Simulation summary

Compound	Symmetry	Case	lab value	Method	Remark	Result
ordered MnIn₀.₂Al₀.₈	P4/mmm, No. 123	-	-	MACE-MPA-0 (machine-learned potential)	-	cell volume per atom 14.1 Å³ per atom
GaS	R-3m, No. 166	+2.4% uniaxial strain along [11-20]	unstrained GaS (P63/mmc): volume = 21.57 Å³/atom (diffraction)	LDA	-	cell volume per atom 21.1 Å³ per atom
Lu₂CCl₂	R-3m, No. 166	at 3 GPa	-	r2SCAN+D3(BJ)	-	cell volume per atom 19.0 Å³ per atom
MgCd3Po4	P-43m	-	-	BEEF-vdW	-	cell volume per atom 40.4 Å³ per atom
C15 Al₂La	-	-	-	r2SCAN+rVV10	-	near-Fermi-level density of states (DOS, window half-width ≈ 0.2 eV) 0.579 states/eV per atom
CuCa₈	Fm-3m, No. 225	-	-	r2SCAN	-	cell volume per atom 39.7 Å³ per atom
KTl2TaSe4	I-42m	on the lattice of RbTl2TaSe4	-	r2SCAN	-	bulk modulus B 17 GPa
CaCoNiSi2	I-4	-	-	SevenNet-0 (machine-learned potential)	-	bulk modulus B 109 GPa
ordered W₀.₇₅Mo₀.₂₅O₃	Pmmm, No. 47	-0.8% biaxial strain in the (010) plane	-	PBEsol	doubtful	orientationally averaged effective hole mass (harmonic average) 1.680 m_e
TaMoS₂Se₂	P-6m2, No. 187	-1.6% biaxial strain in the (0001) plane	-	r2SCAN+D3(BJ)	-	near-Fermi-level density of states (DOS, window half-width ≈ 0.2 eV) 0.458 states/eV per atom
TiKCs₂F₆	Fm-3m, No. 225	-2.25% biaxial strain in the (111) plane	-	PBEsol	doubtful: the cells may be in different spin or electronic states, so their differences needn't come from the stated change	near-Fermi-level density of states (DOS, window half-width ≈ 0.2 eV) 0.702 states/eV per atom; strain-induced change in total energy 2.448 meV per atom
Ti2NbAl5	I4/mmm	+6.75% shear strain between [100] and [001]	-	r2SCAN	-	⟨d_NN⟩ 2.716 Å; minimum distance from Al to its nearest neighbors 2.678 Å; distance from Al to its farthest first-shell neighbor 2.984 Å
Rh4Co5Ni	P-6m2	-	-	BEEF-vdW	-	calculated E_gap 0.00 eV
V8O15	P-1	+2.25% uniaxial strain along [010], other dimensions held	-	r2SCAN	-	near-Fermi-level density of states (DOS, window half-width ≈ 0.4 eV) 0.398 states/eV per atom; spin polarization near the Fermi level 99.85 %; largest single-site spin moment (m_max) 1.226 μB; strain-induced change in total energy 5.717 meV per atom; tension-positive uniaxial stress 8.001 GPa
MgNi6As4	P-6m2	-	-	r2SCAN	-	near-Fermi-level density of states (DOS, window half-width ≈ 0.4 eV) 0.529 states/eV per atom
C₄H₂N₂Se₄	P2₁/c, No. 14	at 4.5 GPa	-	r2SCAN+rVV10	-	cell volume per atom 13.0 Å³ per atom